Calculated properties

| crystal | symmetry | method | remark | result | expt. |
|---|---|---|---|---|---|
| orthorhombic In4Te3Se | Pmn21, no. 31 | r2SCAN+rVV10 | elastically unstable | stiffness coefficient c44 -6.0 GPa; stiffness coefficient c55 3.9 GPa; stiffness coefficient c66 -8.8 GPa | - |
| monoclinic Ba2HfTe4 (barium hafnium telluride) | P21/m, no. 11 | r2SCAN+rVV10 | - | first-order pressure coefficient of the electronic gap -126 meV/GPa; calculated hydrostatic deformation potential of the gap (dE_g/dlnV) 3.08 eV; calculated dE_g^dir/d ln V 3.06 eV; bulk modulus −V(∂P/∂V) 24.5 GPa | - |
| orthorhombic HgTl2Cl3F | Immm, no. 71 | r2SCAN+rVV10 | - | Bader partial charge averaged over Tl sites 0.78 e; Bader partial charge averaged over Hg sites 1.08 e; Bader partial charge averaged over Cl sites -0.64 e; Bader partial charge averaged over F sites -0.73 e | - |
| NbGa2 | Pnma | r²SCAN | - | imaginary part of the interband dielectric function at 3 eV 17; imaginary part of the interband dielectric function at 5 eV 15 | - |
| Y4CuAt5 | C2/m | r2SCAN+rVV10 | - | density of states at the Fermi energy 0.32 per eV per atom | - |
| CrVO4-type titanium(III) phosphate | - | r2SCAN+U | - | shear elastic modulus 66.4 GPa; Young's modulus of elasticity 165 GPa; lateral contraction ratio ν 0.24; density 3.50 g/cm³; bulk modulus −V(∂P/∂V) 95.5 GPa; universal elastic anisotropy index 0.95 | bulk modulus 72 GPa (single crystal, room-temperature X-ray diffraction under pressure) |
| orthorhombic Ca-Mg-Cu compound Ca2Mg2Cu | Cmc21, no. 36 | r²SCAN | - | density of states at the Fermi energy 0.54 per eV per atom | - |
| rhombohedral Y-Hf-Ni compound YHf2Ni9 | R-3m, no. 166 | r²SCAN | - | magnetisation μ_0M 0.047 T; electron spin polarisation at ε_F -48 % | - |
| NaTlCuCl6 | C2 | r2SCAN+U+rVV10 | - | Bader partial charge averaged over Na sites 0.89 e; Bader partial charge averaged over Tl sites 1.40 e; Bader partial charge averaged over Cu sites 1.05 e; Bader partial charge averaged over Cl sites -0.56 e | - |
| tetragonal Ca2MoNi3P4 (calcium molybdenum nickel phosphide) | P-4m2, no. 115 | r²SCAN | - | imaginary part of the interband dielectric function at 0.5 eV 34; imaginary part of the interband dielectric function at 0.75 eV 23; imaginary part of the interband dielectric function at 1 eV 26; imaginary part of the interband dielectric function at 1.25 eV 17; imaginary part of the interband dielectric function at 1.5 eV 17; imaginary part of the interband dielectric function at 2 eV 19 | - |
| monoclinic Pb2PuCl8 (lead plutonium chloride) | C2/m, no. 12 | r2SCAN+rVV10 | - | mean atomic volume 29.0 A^3/atom | - |
| AgIrF5 | C2/c | r²SCAN | - | electron density-of-states effective mass 9.9 m_e; N_c at room temperature 7.8e+20 per cm³; energy difference from the first conduction band to the next with the same spin 0.95 eV; valence-band hole effective mass 4.6 m_e; m_h* (DOS) 11 m_e; N_V (300 K) 8.7e+20 per cm³ | - |
| rhombohedral Sm-Cr-Fe compound Sm2Cr2Fe15 | R-3m, no. 166 | r²SCAN | - | heat of formation 0.11 eV per atom | - |
| LiGaCr4S8 | F-43m | r²SCAN | - | heat of formation -1.11 eV per atom | - |
| Rh5Ir3 | P4/mmm | r²SCAN | - | nearest-neighbour bond length d(Rh–Ir) 2.68 Å; smallest rhodium–rhodium separation d_min 2.70 Å | - |
| MgCu4 | I4/m | r²SCAN | - | unscreened Drude ħω_p 8.36 eV; lowest plasmon energy ħω_pl 10.19 eV; −ε′/ε″ (633 nm) 3.5; solar absorptivity of the opaque material 19 %; visible light transmittance of a 10 nm film 50 %; spectral width of the hyperbolic regime 0.00 eV | - |